Computed values

ottemannite (Sn2S3) | DFT (r2SCAN) | E_f: -0.5 eV per atom [measured: formation enthalpy = -254 kJ/mol, or -0.527 eV per atom (at 298 K, by Knudsen effusion)]
triclinic Y2AsO4(N3) in P-1, no. 2 | r2SCAN+rVV10 | magnetization M: 0.0 μB/atom
tetragonal LuMgPd2 in P4/mmm, no. 123, wavelength: 633, thickness: 10 | PBEsol, from the optical spectrum | free-carrier plasma frequency ωp: 6.17 eV
tetragonal Pd5GaPb in P4/mmm, no. 123 | DFT (r2SCAN) | magnetization M: 0.0 μB/atom
Li8AlN in P3m1 | DFT (r2SCAN) | magnetization M: 0.0 μB/atom
rhombohedral Th2SnPo in R-3m, no. 166 | DFT (r2SCAN) | logarithmic average phonon frequency ω_log in r2SCAN: 7.2 meV | r2SCAN product λ⟨ω²⟩ of EPC constant and mean square phonon frequency: 26 meV²
orthorhombic LiPd3H2 in Cmmm, no. 65 | DFT (r2SCAN) | E_f: -0.3 eV per atom
Li3SbS4 in Pmn21 | r2SCAN+rVV10, at 0 K, by one route | Psp: 58.2 μC cm⁻²